crystal	space group	case	theory	remark	result	lab value
SrSnTi2O6	I-42m	-	PBE	without LO-TO splitting	highest Γ-point phonon frequency 773 cm^-1	-
Zn2SeTe	P3m1	-	LDA	-	lattice parameter a 4.084 Å; c 6.720 Å; ρ_calc 5.772 g/cm³; mean NN distance 2.460 Å	-
zinc-blende ZnS	F-43m	-	revPBE	-	calculated band gap 2.06 eV	band gap 3.6 eV (β, 0 K)
Ir2GeSi2	I4/mmm	+2.25% (001) biaxial strain	PBEsol	-	volume per atom 16.2 Å³ per atom	-
Cs2AgInCl6	Fm-3m	on the lattice of Cs2AgInBr6	PBE+D3(BJ)	-	calculated band gap 1.22 eV	-
Ta2HfTiO8	Immm	-	MACE-MPA-0 (machine-learned potential)	-	lowest optical phonon frequency at Γ (imaginary shown as negative) 42.57 cm^-1	-
V2W2CN3	Pmm2	+2% (001) biaxial strain	PBEsol	-	lattice parameter a 2.805 Å; unit-cell parameter b 2.876 Å; c 9.565 Å; ρ_calc 11.27 g/cm³; mean NN distance 2.119 Å; min. W–1NN distance 2.102 Å	-
cesium oxide (Cs2O)	R-3m	+3% [1-100] uniaxial strain	PBE	doubtful	static dielectric constant 12.3	-
layered lithium cobalt oxide	R-3m	-	TASK	-	calculated direct band gap 1.874 eV	-
SnGeSe2	R-3m	-	PBEsol	-	lattice parameter a 4.058 Å; c 19.98 Å; ρ_calc 6.106 g/cm³; mean NN distance 2.841 Å; min. Sn–1NN distance 2.947 Å; largest Sn–ligand distance in the first coordination shell 2.947 Å	-
AgCuAl2	P2/m	-2.4% (001) biaxial strain	PET-OMAD-S (machine-learned potential)	-	energy difference ΔE with respect to the unstrained lattice 10.74 meV atom⁻¹; direction-averaged in-plane stress σip (positive for tension) -5.417 GPa	-
B1 hafnium carbide	-	+0.5% (001) biaxial strain	SevenNet-0 (machine-learned potential)	-	lowest optical phonon frequency at Γ (imaginary shown as negative) 336.9 cm^-1	-
Cr2Tl	I4/mmm	+1% uniaxial strain along [001]	LDA	without LO-TO splitting	highest Γ-point phonon frequency 342 cm^-1	-
W3MoSe8	P-6m2	+1% (0001) biaxial strain	PBE+D3(BJ)	-	directional harmonic mean hole mass ⟨1/mh*⟩⁻¹ 0.820 m_e; energy difference ΔE with respect to the unstrained lattice 2.669 meV atom⁻¹; direction-averaged in-plane stress σip (positive for tension) 2.215 GPa	-
BaPbOS	R3m	-	PBE	doubtful	directional harmonic mean hole mass ⟨1/mh*⟩⁻¹ 0.948 m_e	-
As3Sb	Pm	+1.6% [001] uniaxial strain	PBEsol+D3(BJ)	-	energy difference ΔE with respect to the unstrained lattice 2.788 meV atom⁻¹; uniaxial tensile stress (negative in compression) 2.342 GPa	-
LiBeAs	P4/nmm	(110) in-plane biaxial strain of +2.25%, no out-of-plane cell relaxation	PBE	-	static dielectric constant 17.9	-
Hf2SnSiO8	I-4m2	-1.5% biaxial strain in the (001) plane	PBE	-	lattice parameter a 6.646 Å; c 6.482 Å; ρ_calc 7.329 g/cm³; mean NN distance 1.842 Å; min. Si–1NN distance 1.656 Å; largest Si–ligand distance in the first coordination shell 1.656 Å	-
PZT 50/50 (Pb2ZrTiO6)	R3m	-	PBE	-	conduction-band effective mass 1.24 m_e	-
rutile GeO2	P42/mnm	started as rutile	HSE06@PBE	-	calculated direct band gap 3.168 eV	band gap 4.6 eV (rutile)
GaAlP2	P-4m2	-	LDA	without LO-TO splitting	highest Γ-point phonon frequency 443 cm^-1	-
CaCu5-type YNi5	-	+3% (0001) biaxial strain	TPSS	-	density of states within about 0.2 eV of the Fermi energy 1.006 states/eV per atom; degree of spin polarisation around EF -30.13 %; maximum local spin moment 0.361 μB	-
Ga2BAs3	Imm2	-3% (010) biaxial strain	LDA	-	energy difference ΔE with respect to the unstrained lattice 22.05 meV atom⁻¹; direction-averaged in-plane stress σip (positive for tension) -6.447 GPa	-
α-iron	-	-1.2% [001] uniaxial strain	LDA	-	density of states within about 0.2 eV of the Fermi energy 0.977 states/eV per atom; avg. Fermi velocity vF 4.109 10⁵ m/s; degree of spin polarisation around EF 43.51 %; maximum local spin moment 2.112 μB	unstrained Fe (Im-3m): ordered moment 2.18 μB (for Fe, net of 3d and 4s parts, neutron diffraction)
lutetium chromite (LuCrO3)	Pnma	+1% (001) biaxial strain	PBEsol	not the ground state	maximum local spin moment 2.322 μB; energy difference ΔE with respect to the unstrained lattice 2.289 meV atom⁻¹; direction-averaged in-plane stress σip (positive for tension) 3.508 GPa	unstrained LuCrO3 (orthorhombic perovskite (GdFeO3 type), Pnma): ordered moment 2.76 μB (for Cr, 1.5 K, neutron powder diffraction)
CoNi3Cu8	Pm-3m	(110) in-plane biaxial strain of -3.6%, no out-of-plane cell relaxation	PBE	doubtful	energy difference ΔE with respect to the unstrained lattice 29.77 meV atom⁻¹	-
Al2SeS	R3m	-	HSE06@PBE	-	calculated direct band gap 3.241 eV	-
PbSnO3	I4/m	-3% biaxial strain in the (001) plane, other dimensions held	SevenNet-l3i5 (machine-learned potential)	-	energy difference ΔE with respect to the unstrained lattice 8.885 meV atom⁻¹; direction-averaged in-plane stress σip (positive for tension) -2.820 GPa	-
Ta2NbPC2	Pm	on the lattice of Ta2NbPN2	PBEsol	-	mean NN distance 2.162 Å; average C-site bond length (5 nearest neighbors) 2.150 Å	-
LiNbO3-type zinc metastannate	R3c	-	PBE	-	ΔE relative to Cm -136.6 meV atom⁻¹	-
MgCdHg3ZnTe6	P1	+2.4% [010] uniaxial strain	LDA	-	energy difference ΔE with respect to the unstrained lattice 2.470 meV atom⁻¹; uniaxial tensile stress (negative in compression) 1.061 GPa	-
elpasolite Rb2KVF6	-	-	PBEsol	-	density of states within about 0.2 eV of the Fermi energy 0.755 states/eV per atom; degree of spin polarisation around EF 100 %; maximum local spin moment 1.801 μB	-